Crystal; Symmetry; System; Functional; Remark; Result; experimental value
In5Al3P8; R3m; R3m order with 12% unlike pairs; DFT (PBEsol); -; formation energy per atom -0.32 eV atom⁻¹; -
zirconium titanate; P4/mmm; -; r2SCAN meta-GGA; -; direction-averaged hole mass m_h (harmonic mean) 0.601 m0; -
Ga₃AlP₄; P3m1; +2% uniaxial strain along [0001]; MACE-MPA-0 (machine-learned potential); -; cell volume per atom 21.2 Å^3/atom; -
CsRbAgAsCl₆; F4̄3m; on the lattice of CsRbAgSbCl6; r2SCAN meta-GGA; -; direction-averaged hole mass m_h (harmonic mean) 0.465 m0; -
cubic SrTiO3; Pm-3m; +1.5% uniaxial strain along [111]; DFT (PBE); -; "a-axis lattice constant 3.943 Å; D_calc 4.971 g/cm³; average nearest-neighbor distance 2.131 Å; d_min(O–first shell) 1.972 Å; longest O–neighbour distance in the first coordination sphere 1.972 Å; mean transverse strain ε_trans -0.342 %"; "unstrained SrTiO3 (Pm-3m): a = 3.905 Å; unstrained SrTiO3 (cubic perovskite, Pm-3m): density 5.116 g/cm³ (X-ray density)"
corundum-type indium sesquioxide; R3̄c; -; DFT (PBEsol); -; "a-axis lattice constant 5.518 Å; c-axis length 14.55 Å; D_calc 7.210 g/cm³; average nearest-neighbor distance 2.133 Å; closest interatomic contact involving indium 2.133 Å"; a = 5.478, c = 14.51 Å (rhombohedral), density 7.3115 g/cm³ (α, corundum)
Ba₃PBi; P6̄m2; -; AM05; -; cell volume per atom 47.9 Å^3/atom; -
Sn₂GeSiO₈; P2/m; -; DFT (PBE); doubtful: it includes the strain energy of another functional's geometry; formation energy per atom -1.75 eV atom⁻¹; -
PbSi₃C₂Ge₂; Cm; -; DFT (PBE); -; cell volume per atom 18.9 Å^3/atom; -
HfTi₃O₈; C222; +4.5% biaxial strain in the (010) plane; DFT (PBEsol); -; mean in-plane normal stress in the tension-positive convention 12.67 GPa; -
MgScSe₂I; I4̄m2; at 6 GPa; r2SCAN meta-GGA; -; lowest ω_opt(Γ) (< 0 if imaginary) 20.03 cm^-1; -
tetragonal BaTiO3; P4mm; at 4 GPa; DFT (PBE); -; cell volume per atom 12.9 Å^3/atom; BaTiO3 (P4mm) at ambient pressure: volume 12.81 Å³/atom (298 K, diffraction)
Mg₂CdSn₂S₅; I4/mmm; -; PET-OMat-S (machine-learned potential); -; cell volume per atom 21.7 Å^3/atom; -
zinc(II) selenide; R3m; -; DFT (PBEsol); -; "D_calc 5.364 g/cm³; average nearest-neighbor distance 2.438 Å; a-axis lattice constant 3.981 Å; c-axis length 58.62 Å; mean distance d_avg of the 4 nearest atoms from the Se site 2.439 Å"; ZnSe (F-43m): density 5.3 g/cm³ (polycrystal, hot-pressed)
KH₂PO₃Te; Cm; +2.4% uniaxial strain along [010]; r2SCAN meta-GGA; -; "E_strained − E_unstrained 1.037 meV per atom; uniaxial stress σ (positive in tension) 0.986 GPa"; -
IrCoSi₂; P4/mmm; -; DFT (PBE); without LO-TO splitting; maximum zone-center phonon frequency (no LO-TO splitting) 432 cm^-1; -
In4AlAs2Sb3; R3m; -; DFT (PBE); doubtful: it includes the strain energy of another functional's geometry; formation energy per atom -0.13 eV atom⁻¹; -
gallium(III) antimonide-I; -; -1.6% uniaxial strain along [001]; PET-OMAD-S+D3(BJ) (machine-learned potential); -; cell volume per atom 27.4 Å^3/atom; -
Ta₅NbV₂C₈; P2/m; +1% uniaxial strain along [100]; r2SCAN meta-GGA; -; calculated bandgap energy 0.00 eV; -
BeHgZn₂Te₄; C2; +2.4% biaxial strain in the (001) plane; SevenNet-0 (machine-learned potential); -; "E_strained − E_unstrained 7.118 meV per atom; mean in-plane normal stress in the tension-positive convention 1.619 GPa"; -
Li₃Ag; Fm3̄m; -; MACE-MPA-0 (machine-learned potential); without LO-TO splitting; maximum zone-center phonon frequency (no LO-TO splitting) 328 cm^-1; -
Zn₆GaAl₃O₁₂; Cm; -; MACE-MPA-0 (machine-learned potential); -; cell volume per atom 11.1 Å^3/atom; -
Ge9Si; R3m; -0.5% biaxial strain in the (0001) plane; PBE0; doubtful: the k-mesh, or the interpolation on it, may be too coarse; calculated lowest direct bandgap 1.498 eV; -
HfSSe; -; nanosheet; DFT (PBEsol); -; average two-dimensional elastic modulus E_2D 75.44 N/m; -
hcp palladium; -; at 6 GPa; WC; -; "electronic density of states near the Fermi level (within about 0.2 eV) 2.185 states/eV per atom; mean Fermi velocity ⟨v_F⟩ 2.425 10⁵ m/s"; -
Ti4Al2CN; P-3m1; -1.5% biaxial strain in the (0001) plane, other dimensions held; DFT (PBEsol); -; "electronic density of states near the Fermi level (within about 0.2 eV) 0.425 states/eV per atom; E_strained − E_unstrained 7.186 meV per atom; mean in-plane normal stress in the tension-positive convention -6.003 GPa"; -
BC₂N; P222₁; -; r2SCAN meta-GGA; -; average high-frequency dielectric constant 5.489; -
CuInW₂O₈; P2; +2% uniaxial strain along [001]; DFT (PBEsol); doubtful; mean transverse strain ε_trans -0.714 %; -
K2NiF4-type Sr₂HfO₄; -; -1.6% biaxial strain in the (100) plane; DFT (PBE); -; "E_strained − E_unstrained 7.780 meV per atom; mean in-plane normal stress in the tension-positive convention -4.970 GPa"; -
Ge₂Si₃C₅; R3m; -; PET-OMAD-S (machine-learned potential); -; formation energy per atom 0.00 eV atom⁻¹; -
La₂CoAlO₆; P4/mmm; -; r2SCAN meta-GGA; -; calculated bandgap energy 0.00 eV; -
TaWMo₂Se₈; Cm; +0.75% uniaxial strain along [010]; PBE+D3(BJ); -; "a-axis lattice constant 25.87 Å; length of lattice vector b 3.343 Å; c-axis length 5.744 Å; D_calc 8.149 g/cm³; average nearest-neighbor distance 2.542 Å; d_min(Ta–first shell) 2.567 Å"; -